HSE06+D3 gives otavite (CdCO<sub>3</sub>) a bulk modulus K of 109 GPa. Measurements on it find a bulk modulus of 98 GPa (powder, 295 K, X-ray P-V data to 7.3 GPa).
G₀W₀@r2SCAN gives beta-Ga2Se3 (space group Cc) (on the r2SCAN structure) a calculated E<sub>g</sub>^dir of 2.49 eV. Measurements on it find a band gap of 1.98 eV (β, 300 K, electrical).
G₀W₀@HSE06 gives CsDyCdSe3 (space group Cmcm) (on the r2SCAN+rVV10 structure) (remark: 4f levels left out) a calculated E<sub>gap</sub> of 3.88 eV. As measured, it has a band gap of 2.51 eV (single crystal, (001) face).
PET-OMATPES (a learned potential that was trained on r2SCAN), at its own relaxed structure and not DFT's gives L12 PdAu3 (space group Pm-3m) a V/N of 16.9 A^3/atom.
MS2 predicts that Lu<sub>2</sub>O<sub>3</sub> (space group Ia-3, #206) has a bulk modulus K of 161 GPa. In the lab, Lu2O3 (Ia-3) shows a bulk modulus of 139 GPa (293 K).
MS2 predicts that CrOCl (space group Pmmn) has an elastic tensor component C<sub>33</sub> of 7.8 GPa, an elastic tensor component C<sub>44</sub> of 1.5 GPa and an elastic tensor component C<sub>66</sub> of 46.2 GPa.
r2SCAN+D4 predicts that Magnéli phase V5O9 (space group P-1) has a spin magnetic moment of V of 1.28 μ_B.
r²SCAN gives orthorhombic Sb2Se3 (space group Pnma) (remark: the highest of several in any direction) a LO phonon frequency at Γ of 234 1/cm.
revTPSS gives gamma'-MoC a unit-cell parameter a of 2.986 Å and a length of lattice vector c of 10.714 Å. As measured, MoC (P63/mmc) has a = 2.932, c = 10.97 Å (γ′, hexagonal, x-ray diffraction).
PET-OMATPES (a learned potential that was trained on r2SCAN), at its own relaxed structure and not DFT's predicts that CsOH (space group Cmc21) has an E<sub>f</sub> of -1.40 eV atom⁻¹. In the lab, CsOH (α) shows a formation enthalpy of -416.7 kJ/mol (298 K).
vdW-DF3-opt2 gives hexagonal La<sub>2</sub>O<sub>3</sub> (space group P-3m1, #164) an elastic tensor component C<sub>33</sub> of 131 GPa, an elastic tensor component C<sub>44</sub> of 64.9 GPa and an elastic tensor component C<sub>66</sub> of 41.9 GPa.
PET-OMat, harmonic, on a structure that the potential relaxed and DFT didn't gives TiS<sub>3</sub> (space group P2<sub>1</sub>/m, #11) (remark: without LO-TO splitting) a top zone-centre optical mode of 545 1/cm. Experimentally, it has a highest zone-centre phonon of 559 cm⁻¹ (type B, Ag diatomic stretching mode, Raman scattering).
B3LYP gives CaC2-type KO<sub>2</sub> a V/N of 18.1 A^3/atom. In experiments on it, the volume is 18.16 Å³/atom (diffraction).
PBE predicts that NiLa (space group Cmcm, #63) has an E<sub>f</sub> of -0.33 eV atom⁻¹. Experimentally, NiLa (Cmcm) has a formation enthalpy of -49.6 kJ/mol (298 K, high temperature calorimetry).
r2SCAN0 predicts that Cu<sub>2</sub>SrO<sub>2</sub> (space group I4<sub>1</sub>/amd, #141) (at the r²SCAN equilibrium geometry) has a calculated E<sub>g</sub>^dir of 4.17 eV. As measured, it has a band gap of 3.2 eV (p-type).
rev-vdW-DF2 gives hydrophilite (CaCl<sub>2</sub>) an E<sub>f</sub> of -2.61 eV atom⁻¹. In experiments on it, the formation enthalpy is -796 kJ/mol (CaCl2 type).
r2SCAN+D4 gives kamiokite (Mo<sub>3</sub>Fe<sub>2</sub>O<sub>8</sub>) a spin magnetic moment of Fe of 3.52 μ_B and a spin magnetic moment of Mo of 0.09 μ_B. Measurements on it find an ordered moment of 4.6 μB (for Fe, 4.2 K, neutron powder diffraction).
RPBE predicts that zircon-type VEuO<sub>4</sub> has a unit-cell parameter a of 7.442 Å and a length of lattice vector c of 6.475 Å. In experiments on VEuO4 (I41/amd), a = 7.19, c = 6.33 Å (ZrSiO4 type).
LDA gives olivine NiLiPO<sub>4</sub> a spin magnetic moment of Ni of 1.45 μ_B. In experiments on it, the ordered moment is 2.2 μB (olivine, for Ni).
rVV10 gives CeB<sub>6</sub> (space group Pm-3m, #221) an isotropic modulus of rigidity of 118 GPa, a polycrystalline Young's modulus E of 289 GPa, a ν<sub>iso</sub> of 0.225, an elastic tensor component C<sub>11</sub> of 481 GPa, an elastic tensor component C<sub>12</sub> of 22.4 GPa and an elastic tensor component C<sub>13</sub> of 22.4 GPa. In the lab, CeB6 (Pm-3m) shows a C11 of 472 GPa (experiment of Nakamura et al. 1994) and a C12 of 19 GPa (CsCl-type).
revPBE+D3 predicts that alpha-CsCl has an electronic dielectric constant of 2.71. As measured, it has an electronic permittivity of 2.62.
r2SCAN+U gives BaFe12O19 (space group P63/mmc) (remark: the highest of several in any direction; with HSE06's ε∞) a LO phonon frequency at Γ of 707 1/cm.
rev-vdW-DF2 predicts that LiNbO3-type TaLiO<sub>3</sub> has a V/N of 10.6 A^3/atom. Measurements on it find a volume of 10.56 Å³/atom (diffraction).
r2SCAN0 predicts that A15 V3Sn (space group Pm-3n) has a spin magnetic moment of V of 2.15 μ_B.
revPBE predicts that kagome Bi<sub>5</sub>Ti<sub>3</sub>Cs has a bulk modulus K of 19 GPa.
r²SCAN predicts that CeTl<sub>2</sub>P<sub>2</sub>S<sub>7</sub> (space group P2<sub>1</sub>/c, #14) has an E<sub>f</sub> of -0.91 eV atom⁻¹.
optB88-vdW predicts that PbB<sub>4</sub>O<sub>7</sub> (space group Pmn2<sub>1</sub>, #31) has a calculated E<sub>gap</sub> of 4.28 eV.
r2SCANh predicts that chalcocyanite (CuSO<sub>4</sub>) has a spin magnetic moment of Cu of 0.77 μ_B. As measured, it has an ordered moment of 0.83 μB (for Cu, 4.2 K).
B3LYP gives defect chalcopyrite Ga<sub>2</sub>HgSe<sub>4</sub> (space group I-4, #82) (geometry optimized at the r²SCAN+rVV10 level) a calculated E<sub>gap</sub> of 2.14 eV. In the lab, it shows a band gap of 1.95 eV.
B3LYP predicts that ErSi (space group Cmcm, #63) has a unit-cell parameter a of 4.268 Å, a b-axis length of 10.500 Å and a length of lattice vector c of 3.813 Å. When ErSi (Cmcm) is measured, a = 4.195, b = 10.353, c = 3.779 Å (diffraction, on the paper's own axes).
r²SCAN gives akermanite MgCa<sub>2</sub>Si<sub>2</sub>O<sub>7</sub> (r2SCAN-D4 optimized structure) an electronic dielectric constant of 2.76.
HSE06 gives monoclinic YK<sub>3</sub>F<sub>6</sub> an E<sub>f</sub> of -3.46 eV atom⁻¹.